First-principles data

2H-tungsten diselenide by rev-vdW-DF2 -> volume 21.0 Å³/atom; vs measured: volume 20.15 Å³/atom (diffraction)
L12 AgAu₃ (space group Pm-3m), +1.5% equibiaxial strain in (001) by EAM (force field) -> volume 16.9 Å³/atom
InGaO₃ (space group R-3), +0.5% equibiaxial strain in (0001) by CHGNet 0.3.0 (machine-learned potential) -> volume 11.6 Å³/atom; vs measured: unstrained InGaO3 (P63/mmc): volume 11.42 Å³/atom (diffraction)
Nb₃MoN₄ (space group Pmm2), under uniaxial strain of +4.5% in the [010] direction by DFT-PBEsol -> volume 10.7 Å³/atom
β-tellurium trioxide by DFT-r2SCAN -> volume 11.5 Å³/atom; vs measured: volume 11.35 Å³/atom (diffraction)
rutile manganese(II) fluoride by DFT-PBE -> volume 13.5 Å³/atom; vs measured: volume 13.11 Å³/atom (diffraction)
Rh₃Pt (space group Imm2) by PET-MAD-S 1.6 (machine-learned potential) -> volume 14.2 Å³/atom
CsAlO₂ (cesium aluminate) (space group Fd-3m) by DFT-PBEsol -> volume 16.7 Å³/atom; vs measured: volume 16.60 Å³/atom (diffraction)